Simulation summary

Formula	Symmetry	Case	experiment	Theory	Result
Y<sub>4</sub>Cu<sub>3</sub>Ga<sub>2</sub>Ge<sub>3</sub>	P-6m2	-	-	PBE	net spin moment 0.0 μB/atom
AgZnVO<sub>4</sub>	I-4	-	-	r2SCAN	mass density 4.55 g cm⁻³; cohesion energy 4.70 eV atom⁻¹
Au3SBr	R3m	-	-	HSE06+D3	ΔH<sub>f</sub> 0.1 eV atom⁻¹
Ba2P2PoS5	P1	-	-	r2SCAN+rVV10	volume 28 A^3/atom
MoReB(311) surface	Fmmm	-	-	r2SCAN	surface energy per unit area 2.9 J/m2
LiLaTiO<sub>4</sub>	P4/nmm	-	-	HSE06	calculated smallest valence-to-conduction band separation at the same k-point 4.14 eV
CaIn<sub>4</sub>	I4/mmm	-	-	r2SCAN	net spin moment 0.0 μB/atom
half-Heusler LuPdBi	F-43m	-	-	r2SCAN	volume 24 A^3/atom
CeRuSi	P4/nmm	-	volume 20.24 Å³/atom (diffraction)	PBE	volume 20 A^3/atom
KCr<sub>3</sub>O<sub>4</sub>	Pmmm	-	-	r2SCAN+U	volume 13 A^3/atom
PaCBr	Pmmn	-	-	r2SCAN+rVV10	mass density 7.06 g cm⁻³; cohesion energy 6.38 eV atom⁻¹
LiTaNb	Cmme	-	-	r2SCAN	volume 19 A^3/atom
GdHg	Pm-3m	-	-	r2SCAN	ΔH<sub>f</sub> -0.5 eV atom⁻¹
PaScOs<sub>2</sub>	Fm-3m	-	-	r2SCAN	net spin moment 0.0 μB/atom
Mn<sub>3</sub>NbO<sub>8</sub>	Cmmm	-	-	r2SCAN	ΔH<sub>f</sub> -2.3 eV atom⁻¹
InSnSe<sub>2</sub>	R3m	-	-	HSE06	calculated band gap E<sub>g</sub> 0.0 eV
Cs<sub>2</sub>NaAl<sub>3</sub>F<sub>12</sub>	R-3m	-	-	r2SCAN	ΔH<sub>f</sub> -3.7 eV atom⁻¹
Mn<sub>2</sub>ScMoO<sub>6</sub>	P1	-	-	r2SCAN	mass density 5.08 g cm⁻³; signed distance to the hull of all other phases (positive above) 99 meV per atom; cohesion energy 5.76 eV atom⁻¹
Rb<sub>3</sub>AgCl<sub>2</sub>	P-62m	-	-	PBE	calculated smallest valence-to-conduction band separation at the same k-point 0.98 eV
Cs<sub>3</sub>RbO<sub>2</sub>	R-3m	-	-	r2SCAN	volume 34 A^3/atom
NaAs2F7	Pnnm	-	-	r2SCAN+rVV10	mass density 3.50 g cm⁻³; signed distance to the hull of all other phases (positive above) 24 meV per atom; cohesion energy 3.77 eV atom⁻¹
NaAuTe	P6<sub>3</sub>/mmc	-	-	r2SCAN	net spin moment 0.0 μB/atom
NaBaP	P6<sub>3</sub>/mmc	element: Ba	-	PET-MAD, harmonic (on a structure that the potential relaxed and DFT didn't)	lowest zone-center optical phonon frequency (MLIP, imaginary shown as negative) -37 cm^-1; highest zone-centre mode wavenumber from an ML force field neglecting LO/TO splitting 263 cm^-1; minimum phonon frequency over cell-doubling q-points with a machine-learned interatomic potential (negative values denote imaginary frequencies) -50 cm^-1; imaginary soft-mode frequency from an ML potential (most negative value, 0 if none) -50 cm^-1; maximum phonon frequency (machine-learning potential) 285 cm^-1
TlVF<sub>3</sub>	P6<sub>3</sub>mc	-	-	r2SCAN+U	net spin moment 0.0 μB/atom
KCaBO3	C2/c	-	-	r2SCAN	mass density 2.85 g cm⁻³; signed distance to the hull of all other phases (positive above) -12 meV per atom; cohesion energy 5.71 eV atom⁻¹
SrLaCu<sub>2</sub>O<sub>4</sub>	I4/mmm	-	-	PBE	ΔH<sub>f</sub> -1.9 eV atom⁻¹
Hf<sub>2</sub>S<sub>3</sub>	C2/m	-	-	r2SCAN	calculated band gap E<sub>g</sub> 0.0 eV
PbPtS<sub>3</sub>	Pnma	-	-	r2SCAN+rVV10	ΔH<sub>f</sub> -0.5 eV atom⁻¹
MnTcO3	Pnma	-	-	r2SCAN+U	volume 11 A^3/atom
LiYbF<sub>4</sub>	I4<sub>1</sub>/a	-	density 6.09 g/cm³ (single crystal)	r2SCAN	mass density 6.12 g cm⁻³; signed distance to the hull of all other phases (positive above) -34 meV per atom; cohesion energy 5.02 eV atom⁻¹
BrF<sub>3</sub>	Cmc2<sub>1</sub>	-	-	AFQMC on cohesion (against r2SCAN+rVV10)	AFQMC correction to E<sub>coh</sub> -0.18 eV atom⁻¹
Mn<sub>2</sub>Fe<sub>6</sub>C	Fm-3m	-	-	r2SCAN	net spin moment 0.3 μB/atom